With PBE, we obtain for the TaNbP₂(0 1 0) surface (Pc) (14.1 Å thin film) an electron affinity of 4.06 eV.
With r2SCAN, we obtain for Ni₃AgAl₆ (P3̄m1) a formation energy of -0.45 eV per atom.
Calculations on the YSc₂InN₄(1 0 0) surface (I4/mmm) (7.0 Å thin film) with RPBE (remark: doubtful: it includes the strain energy of another functional's geometry) yield a surface energy of 0.79 J/m².
Calculations on the Si₂N₂O(1 1 0) surface (Cmc2₁) (9.4 Å thin film) with r2SCAN yield a calculated smallest direct gap of 4.437 eV.
With PBE, we obtain for a neutral Sn-on-Si antisite (Sn_Si) (site 3 of 4) in SnGeSi₄N₈ (Pm) (28-atom supercell, referenced to the pure elements) a formation energy of 4.05 eV.
Calculations on the TaWGe₂Si₂(1 0 0) surface (C2/m) (12.3 Å thin film) with PBE yield a density of states within about 0.2 eV of the Fermi level of 0.558 states/eV per atom.
With PBEsol, we obtain for Ag₂InGaSe₄ (I4̄) (remark: doubtful: it includes the strain energy of another functional's geometry) a formation energy of -0.38 eV per atom.
With PBEsol, we obtain for a sheet of 3R-NbS2 (R3m) (1 layer) a work function of 6.11 eV.
With PBEsol, we obtain for the (010) surface of ThTi2O6 (C2/m) (5.7 Å film) an electron affinity of 3.13 eV.
Calculations on the (001) surface of TiO2 (Pnma) (9.1 Å film) with PBE yield an electron affinity of 4.09 eV. Measurements on TiO2 (phase not stated) find an electron affinity of 4.1 eV.
Calculations on Sc3In2N5 (I4/mmm) with SevenNet-l3i5 (machine-learned potential) (remark: without LO-TO splitting) yield a highest zone-center phonon of 583 cm⁻¹.
With MACE-MPA-0+D3(BJ) (machine-learned potential), we obtain for Pb₂ZrTiO₆ (Pmm2) a formation energy of -2.57 eV per atom.
Calculations on CaLaCd2 (Fm-3m) with PBE yield a density of states within about 0.2 eV of the Fermi level of 0.714 states/eV per atom and a mean Fermi velocity of 4.543 10⁵ m/s.
With PET-OMat-S (machine-learned potential), we obtain for Fe2Co2Ni (C2/m) a lowest optical phonon at the zone centre (negative if imaginary) of 106.8 cm⁻¹.
With LDA, we obtain for In₂NbVO₆ (R3̄) (remark: doubtful: it includes the strain energy of another functional's geometry) an energy of mixing from InVO3 and InNbO3 in the R3c structure of 50.79 meV/atom.
Calculations on In substituting for Ga (site 3 of 4) in Ga5Al3N8 (Cm) (1 in 10) with GLLB-SC yield a calculated widest gap near the Fermi level of 3.939 eV and a calculated gap between filled and empty levels of 3.939 eV.
Calculations on a neutral Ti-on-Si antisite (Ti_Si) (7-fold site) in TiNiSi₄ (R3̄m) (cell size N_atoms = 24) with PBEsol yield a mean outward shift of the defect site's first shell of neighbours of 0.065 Å and a largest shift of a host atom of 0.377 Å.
Calculations on Zr₂VN₃ (P3̄m1) with PBEsol (remark: doubtful) yield a lattice constant a of 3.133 Å, a lattice constant c of 7.523 Å, a density of 7.151 g/cm³, a mean distance to the nearest neighbour of 2.179 Å and a shortest distance between two atoms of 2.121 Å.
Calculations on the SrAgSF(1 0 0) surface (P4/nmm) (8.1 Å thin film) with PBEsol yield a calculated smallest direct gap of 0.946 eV.
With PW91, we obtain for the delafossite CuRhO₂(101̄0) surface (R3̄m) (5.4 Å thin film) a surface energy of 1.58 J/m².
With PBE+D3(BJ), we obtain for CdHgZnS₃ (Imm2) a hole mass (harmonic mean over directions) of 0.238 m_e.
Calculations on Hf₃Zr₂N₅ (C2/m) with PET-OMat-S (machine-learned potential) yield a formation energy of -1.82 eV per atom.
With PW91, we obtain for the Co₂SbAsS₂(0 0 1) surface (P2₁) (17.2 Å thin film) an ionization energy of 4.86 eV.
With r2SCAN, we obtain for a 2D sheet of GeSb₂S₂Te₂ (remark: doubtful) an electron affinity of 4.77 eV.
With PBE, we obtain for W at the Ti position (W_Ti) in TiTaRe₂ (Fm3̄m) (site fraction 1/8) a density of states within about 0.4 eV of the Fermi level of 0.474 states/eV per atom.
With SevenNet-0 (machine-learned potential), we obtain for ZnSiO₃ (Ibam) a formation energy of -2.28 eV per atom. In the lab, ZnSiO3 (phase not stated) shows a formation enthalpy of -294.6 kcal/mol (298 K).
With PBE, we obtain for Ta substituting for W in WMoO6 (Cmcm) (1 in 4) a calculated widest gap near the Fermi level of 0.601 eV and a calculated gap between filled and empty levels of 0.000 eV.
With PBE+D3, we obtain for a 2D sheet of β-InSe (P6₃/mmc) (1 layer thick) an electron affinity of 4.39 eV. In the lab, InSe (layered, R3m) shows an electron affinity of 4.45 eV (few layers).
With SevenNet-0 (machine-learned potential), we obtain for Cd₂AlGa₃S₈ (C2) a transverse speed of sound in a polycrystal of 2.300 km/s and an elastic Debye temperature of 265.7 K.
With PBE, we obtain for the GeSiO₄(0 1 0) surface (P2₁/c) (6.6 Å thin film) a surface energy of 0.82 J/m².
With PBE, we obtain for BaSrZrTiO₆ (F4̄3m) a mean electronic relative permittivity of 5.475, a long-wavelength refractive index (mean over directions) of 2.340 and a birefringence (extraordinary less ordinary index) of 0.000.
Calculations on the neutral Xe interstitial (Xeᵢ) in In₃GaS₆ (R3) (cell size N_atoms = 30) with HSE06 (remark: doubtful: the cells may differ in a second way, such as a distortion that only some of them made, so their differences needn't come from the stated change) yield a calculated widest gap near the Fermi level of 1.366 eV and a calculated gap between filled and empty levels of 1.366 eV.